CsCl-type VRu, P = 12 GPa by PBEsol → cell volume per atom 12.6 Å³/atom [observed: VRu (Pm-3m) at ambient pressure: volume = 13.50 Å³/atom (diffraction)]
S (P3221), at 0.5 GPa by MACE-MPA-0+D3(BJ) (machine-learned potential) → cell volume per atom 24.7 Å³/atom [observed: S (Fddd) at ambient pressure: volume = 26.15 Å³/atom (293 K, diffraction)]